r2SCAN meta-GGA gives 15R-silicon carbide an average volume per atom of 10 Å^3/atom. In experiments on SiC (P3m1), the volume is 10.35 Å³/atom (diffraction).

r2SCAN meta-GGA predicts that Ti3S4 (titanium sulfide) (space group P6_3/m) has an average volume per atom of 19 Å^3/atom.

r2SCAN meta-GGA predicts that a statistically disordered mixed crystal of ScGe1−xSix (x = 0.5) (space group Cmcm) has an average volume per atom of 19 Å^3/atom.

r2SCAN meta-GGA gives a statistically disordered mixed crystal of (WxTa1−x)2B (x = 0.75) (space group I4/mcm) (remark: The cell didn't keep the structure that is given, since the atoms of one kind of site moved 0.16 Å together, so its values are those of a distorted form) an average volume per atom of 13 Å^3/atom.

r2SCAN+rVV10 predicts that Pd(AsF6)2 (space group P-1) has an average volume per atom of 12 Å^3/atom.

r2SCAN+U predicts that a statistically disordered mixed crystal of YxGd1−xTiO3 (x = 0.375) (space group Pnma) has an average volume per atom of 12 Å^3/atom.

r2SCAN meta-GGA gives a random alloy of Ba2LaNb0.5Bi0.5O6 (space group C2/m) an average volume per atom of 17 Å^3/atom.

r2SCAN+U gives a statistically disordered mixed crystal of (VxIn1−x)2O3 (x = 0.375) (space group C2/c) an average volume per atom of 12 Å^3/atom.

r2SCAN meta-GGA predicts that a statistically disordered mixed crystal of NbxAl1−xB2 (x = 0.75) (space group P6/mmm) has an average volume per atom of 9 Å^3/atom.

r2SCAN meta-GGA predicts that a statistically disordered mixed crystal of BaxCa1−xWO4 (x = 0.35) (space group C2/c) has an average volume per atom of 14 Å^3/atom.

r2SCAN+U+rVV10 predicts that Cd2MnBr6 (space group P-31m) has an average volume per atom of 28 Å^3/atom.

r2SCAN meta-GGA gives a statistically disordered mixed crystal of NbAs1−xPx (x = 0.267) (space group I4_1md) an average volume per atom of 17 Å^3/atom.

r2SCAN meta-GGA gives a random alloy of Co2Mn0.75Ta0.25Al (space group Fm-3m) an average volume per atom of 12 Å^3/atom.

r2SCAN+rVV10 predicts that ScVTe2O8 (space group P21/c) has an average volume per atom of 14 Å^3/atom. Experimentally, it has a volume of 13.98 Å³/atom (298 K, diffraction).

r2SCAN meta-GGA predicts that MgRh6As4 (space group P-6m2) has an average volume per atom of 15 Å^3/atom. In the lab, it shows a volume of 15.03 Å³/atom (diffraction).

r2SCAN+U predicts that a statistically disordered mixed crystal of NixMn1−xWO4 (x = 0.75) (space group P2/c) has an average volume per atom of 11 Å^3/atom.